Computed values

DFT-PBEsol run on wurtzite MgSe (P63mc), -1% biaxial strain in the (0001) plane finished: lattice constant a = 4.177 Å, lattice constant c = 6.852 Å, density = 3.313 g/cm³, mean distance to the nearest neighbour = 2.558 Å, shortest distance from Se to its first shell of neighbours = 2.558 Å, longest distance from Se to its first shell of neighbours = 2.572 Å [experiment: unstrained MgSe (cubic): density 4.2 g/cm³; unstrained MgSe (hexagonal, P63mc): a = 4.145, c = 6.723 Å]
DFT-PBEsol run on delafossite CuAlO2 (R-3m), at 4 GPa finished: lattice constant a = 2.824 Å, lattice constant c = 16.87 Å, density = 5.238 g/cm³, mean distance to the nearest neighbour = 1.858 Å, shortest distance from Cu to its first shell of neighbours = 1.846 Å, longest distance from Cu to its first shell of neighbours = 1.846 Å [experiment: CuAlO2 (delafossite, R-3m) at ambient pressure: a = 2.86 Å; CuAlO2 (rhombohedral, R-3m) at ambient pressure: density 5.104 g/cm³ (X-ray)]
DFT-PBEsol run on ordered In0.5Al0.5N (P3m1) finished: lattice constant a = 3.307 Å, lattice constant c = 5.449 Å, density = 5.463 g/cm³, mean distance to the nearest neighbour = 1.953 Å
DFT-r2SCAN run on tetragonal LaC2 finished: lattice constant a = 3.954 Å, lattice constant c = 6.574 Å, density = 5.264 g/cm³, mean distance to the nearest neighbour = 1.739 Å, shortest distance from C to its first shell of neighbours = 1.287 Å, longest distance from C to its first shell of neighbours = 1.287 Å [experiment: a = 3.92, c = 6.55 Å (C11, CaC2 type), density 5.29 g/cm³ (tetragonal, 298 K)]
DFT-r2SCAN run on vacancy-ordered double perovskite Cs2SnCl6 finished: lattice constant a = 10.46 Å, density = 3.470 g/cm³, mean distance to the nearest neighbour = 2.731 Å, shortest distance from Cs to its first shell of neighbours = 3.700 Å, longest distance from Cs to its first shell of neighbours = 3.700 Å [experiment: a = 10.372 Å (cubic vacancy-ordered perovskite, powder XRD)]
DFT-PBEsol run on Zn2STe (R3m), +0.75% biaxial strain in the (0001) plane finished: lattice constant a = 4.074 Å, lattice constant c = 19.76 Å, density = 5.093 g/cm³, mean distance to the nearest neighbour = 2.404 Å, shortest distance from S to its first shell of neighbours = 2.308 Å, longest distance from S to its first shell of neighbours = 2.435 Å
DFT-PBEsol run on zincblende GaSb, +0.75% axial strain in the [111] direction finished: lattice constant a = 6.115 Å, density = 5.562 g/cm³, mean distance to the nearest neighbour = 2.646 Å, shortest distance from Sb to its first shell of neighbours = 2.646 Å, longest distance from Sb to its first shell of neighbours = 2.655 Å, mean transverse strain = -0.213 % [experiment: unstrained GaSb (F-43m): a = 6.1 Å (300 K), density 5.61 g/cm³ (300 K)]
DFT-PBEsol run on ordered Ga0.5Al0.5N (R3m) finished: lattice constant a = 3.140 Å, lattice constant c = 15.38 Å, density = 4.730 g/cm³, mean distance to the nearest neighbour = 1.906 Å, shortest distance from Al to its first shell of neighbours = 1.889 Å, longest distance from Al to its first shell of neighbours = 1.909 Å